DFT results

Calculations on Ba2Ir3Ag (space group R-3m) with DFT (r2SCAN) yield a cell volume per atom of 21.3 A^3/atom.
Calculations on Na2PbF6 (space group P42/mnm) with r2SCAN+rVV10 yield a cell volume per atom of 14.6 A^3/atom.
Calculations on NaBaH3 (space group Imma) with DFT (r2SCAN) yield a cell volume per atom of 15.9 A^3/atom.
Calculations on CdBa (space group Pm-3m, cubic) with r2SCAN+rVV10 yield a cell volume per atom of 37.0 A^3/atom.
Calculations on NiAs-type CuSn (space group P63/mmc) with DFT (r2SCAN) yield a cell volume per atom of 18.6 A^3/atom. Experimentally, it has a volume of 19.33 Å³/atom (diffraction).
Calculations on half-Heusler TiCoSb (space group F-43m) with r2SCAN+rVV10 yield a cell volume per atom of 16.6 A^3/atom.
Calculations on CdMgP2O7 (space group P21/c, monoclinic) with hybrid DFT (HSE06) yield a cell volume per atom of 12.2 A^3/atom.
Calculations on PbLi2F6 (space group P-31m, trigonal) with r2SCAN+rVV10 yield a cell volume per atom of 11.0 A^3/atom.
With DFT (r2SCAN), we obtain for B3 BeTe a cell volume per atom of 22.6 A^3/atom.
With DFT (r2SCAN), we obtain for AlGaCu6 (space group Fm-3m, cubic) a cell volume per atom of 12.1 A^3/atom.
Calculations on CoMg5 (space group P63/mmc, hexagonal) with DFT (r2SCAN) yield a cell volume per atom of 20.4 A^3/atom.
With DFT (PBE), we obtain for WLi2O4 (space group Fd-3m, cubic) a cell volume per atom of 11.2 A^3/atom. Experimentally, WLi2O4 (C2/c) has a volume of 10.36 Å³/atom (diffraction).
Calculations on InAsO4 (space group P21/c, monoclinic) with r2SCAN+rVV10 yield a cell volume per atom of 10.7 A^3/atom.
With DFT (r2SCAN), we obtain for K3GdO3 (space group C2/m) a cell volume per atom of 21.7 A^3/atom.
With DFT (r2SCAN), we obtain for AcRu2B2 (space group I4/mmm) a cell volume per atom of 16.9 A^3/atom.
With r2SCAN+rVV10, we obtain for CaSiSe3 (space group C2/c, monoclinic) a cell volume per atom of 26.1 A^3/atom.
With r2SCAN+rVV10, we obtain for Ba3P2 (space group Pnma, orthorhombic) a cell volume per atom of 34.8 A^3/atom.
With DFT (r2SCAN), we obtain for AlBeB3O7 (space group P-43m, cubic) a cell volume per atom of 8.1 A^3/atom.
Calculations on NiCeGe (space group P63/mmc, hexagonal) (spin-unpolarized) with DFT (r2SCAN) yield a cell volume per atom of 19.2 A^3/atom. Experimentally, NiCeGe (Pnma) has a volume of 18.83 Å³/atom (diffraction).
With DFT (PBE), we obtain for IrRe (space group Pmma, orthorhombic) a cell volume per atom of 14.6 A^3/atom.
With DFT (r2SCAN), we obtain for W7Mo2Ge (space group P4/nmm) a cell volume per atom of 15.7 A^3/atom.
With DFT (r2SCAN), we obtain for MoTi4SiSb2 (space group I4/mcm, tetragonal) a cell volume per atom of 17.1 A^3/atom.
With r2SCAN+rVV10, we obtain for NbHfSe (space group P4/nmm, tetragonal) a cell volume per atom of 20.0 A^3/atom.
Calculations on Nb3Sn8 (space group C2/c) (no spin) with r2SCAN+rVV10 yield a cell volume per atom of 23.4 A^3/atom.
With DFT (PBEsol), we obtain for SnGaIr (space group F-43m, cubic) a cell volume per atom of 19.1 A^3/atom.
With DFT (r2SCAN), we obtain for CdNi4La (space group Pmma, orthorhombic) a cell volume per atom of 15.7 A^3/atom.
Calculations on GaZn2Se3Cl (space group P1, triclinic) with DFT-LDA yield a cell volume per atom of 22.7 A^3/atom.
Calculations on Ta4HfC5 (space group I4/m, tetragonal) with DFT (r2SCAN) yield a cell volume per atom of 11.3 A^3/atom.
With DFT (r2SCAN), we obtain for NaTaF6 (space group R-3) a cell volume per atom of 16.9 A^3/atom.
Calculations on Pa2RbAs3 (space group P-3m1, trigonal) with DFT (PBE) yield a cell volume per atom of 29.0 A^3/atom.
Calculations on AgNiHo2Sb2 (space group P-4m2, tetragonal) with DFT (PBEsol) yield a cell volume per atom of 22.1 A^3/atom.
Calculations on VMnO5 (space group Cm, monoclinic) with r2SCAN+U yield a cell volume per atom of 12.8 A^3/atom.